Formula, Space group, System, Functional, Remark, Result, experimental value
Bi2In3Sr2, C2/m, "(100) surface, 11.2 Å slab", MS1, -, vacuum work function 3.60 eV, -
Ni5Ir4, I4/mmm, -, optB86b-vdW+SOC, -, electronic density of states near the Fermi level (within about 0.4 eV) 1.439 states/eV per atom, -
Cu12PtCo, R-3, -, HSE06 hybrid DFT, not the ground state, net spin moment 0.14 μ_B/atom, -
Sn2In3PtY3, -, "film with its surfaces parallel to the (10-10) planes, slab thickness of about 13 Å, indexed in the ordered cell, Sn atoms nearest the surface replaced with Si", DFT (PBEsol), -, electronic density of states near the Fermi level (within about 0.2 eV) 0.401 states/eV per atom, -
Mg3Pt12Au, P4/mmm, -, r2SCAN+D3(BJ)+SOC, -, electronic density of states near the Fermi level (within about 0.4 eV) 0.777 states/eV per atom, -
Ti3TaSi2Ge2, Pmm2, "Nb_{Ta} defect, 1 in every 4 substituted", rev-vdW-DF2, -, electronic density of states near the Fermi level (within about 0.4 eV) 0.574 states/eV per atom, -
GaZnFe4, C2/m, -, PET-OMat-S (machine-learned potential), -, ΔH_f -0.06 eV atom⁻¹, -
SnVO4, I4_1md, "(110) surface, 13.9 Å slab", PET-OMat-S (machine-learned potential), -, E_surf 0.95 J m-2, -
LiCs2Sb, Cmcm, "Se_{Sb} defect, 1 in every 8 substituted", HSE06 hybrid DFT, -, calculated maximum gap around the Fermi energy 1.218 eV; calculated energy gap between occupied and unoccupied states 0.000 eV, -
AgNaF2, C2/m, "(100) surface, 8.2 Å slab", SevenNet-l3i5 (machine-learned potential), -, E_surf 0.20 J m-2, -
Al2MnTi, P4/mmm, "(110) surface, 7.8 Å slab", DFT (PBEsol), doubtful, electronic density of states near the Fermi level (within about 0.2 eV) 0.831 states/eV per atom; spin polarization ratio near the Fermi energy -5.06 %; maximum local spin moment 2.805 μ_B, -
Ga4CoCa, P2_1/m, "neutral V_{Ca} defect, cell size N_atoms = 24", r2SCAN+rVV10, -, electronic density of states near the Fermi level (within about 0.4 eV) 0.550 states/eV per atom, -
Cs3FeBr5, I4/mcm, -, r2SCAN meta-GGA, -, maximum local spin moment 3.509 μ_B, -
Al3NiY, Pnma, "(010) surface, 6.0 Å slab", DFT-LDA, -, vacuum work function 4.13 eV, -
AlGa4Sb5, I-4, "(100) surface, 14.5 Å slab", r2SCAN meta-GGA, -, E_vac − E_CBM 4.12 eV, -
Ru2WV3, Cmmm, "(010) surface, 19.1 Å slab", r2SCAN+SOC, -, electronic density of states near the Fermi level (within about 0.2 eV) 0.735 states/eV per atom, -
RuLaGe, P4/nmm, "neutral H_{i} defect, cell size N_atoms = 24", rev-vdW-DF2, -, electronic density of states near the Fermi level (within about 0.4 eV) 0.652 states/eV per atom, -
AlAg2Pd2, I4/mmm, "(110) surface, 8.2 Å slab", DFT (PBEsol), -, vacuum work function 4.58 eV, -
Al2Ga2NP3, R3m, "(11-20) surface, 7.3 Å slab", DFT-LDA, -, E_vac − E_CBM 4.09 eV, -
CoCa5O6, C2/m, "neutral Ca_{i} defect, cell size N_atoms = 36", DFT (PBEsol), -, total spin moment m_s of the cell 7 μ_B; maximum local spin moment 2.275 μ_B, -
ZrMoGe, Pnma, "(100) surface, 14.0 Å film", DFT (PBEsol), -, electronic density of states near the Fermi level (within about 0.2 eV) 0.576 states/eV per atom, -
AgSe2NbO7, Cmcm, "Bi_{Se} defect, 1 in every 8 substituted", HSE06+D3(BJ), -, calculated maximum gap around the Fermi energy 1.728 eV; calculated energy gap between occupied and unoccupied states 1.009 eV; total spin moment m_s of the cell 1 μ_B; maximum local spin moment 0.317 μ_B, "undoped AgSe2NbO7 (Cmcm): band gap = 3.12 eV (powder, 295 K, diffuse reflectance)"
CaRbSb, P4/nmm, "(100) surface, 16.0 Å slab", DFT-LDA, doubtful: it includes the strain energy of another functional's geometry, E_surf 0.53 J m-2, -
IrNi5Zn6, Cmmm, -, PET-OMat-S (machine-learned potential), -, ΔH_f -0.24 eV atom⁻¹, -
NbO2, P2_1/c, "(001) surface, 7.6 Å slab", DFT (PBEsol), -, vacuum work function 4.74 eV, -
Co3Si, Pm-3m, -, r2SCAN+rVV10, -, electronic density of states near the Fermi level (within about 0.4 eV) 0.888 states/eV per atom; spin polarization ratio near the Fermi energy -51.06 %; maximum local spin moment 1.550 μ_B, -
InAgSr, P-62m, -, PET-OMAD-S (machine-learned potential), -, G_H 17.29 GPa; modulus of elasticity (Hill average) 45.75 GPa; elastic tensor component C11 64.05 GPa; elastic tensor component C12 27.05 GPa; elastic tensor component C13 38.64 GPa; elastic tensor component C33 50.89 GPa, -
A15 SnTa3, -, "Be_{Sn} defect, with 25% beryllium", vdW-DF-cx, "doubtful: the average over energy may be far from the value at the Fermi level itself, and can even change the other way", electronic density of states near the Fermi level (within about 0.4 eV) 1.023 states/eV per atom, -
AuBa2P, R3m, -, r2SCAN+SOC, -, calculated bandgap energy 0.98 eV, -
HfZrN2, P-6m2, -, DFT (PBEsol), -, bulk modulus B_0 271 GPa, -
AlPt5Si, P4/mmm, "Cd_{Al} defect, 1 in every 4 substituted", BLYP, -, electronic density of states near the Fermi level (within about 0.4 eV) 0.481 states/eV per atom, -
RuLa5Te4, -, "film with its surfaces parallel to the (001) planes, roughly 10 angstroms thick, using the ordered phase's crystallographic axes", TM, -, vacuum work function 3.25 eV, -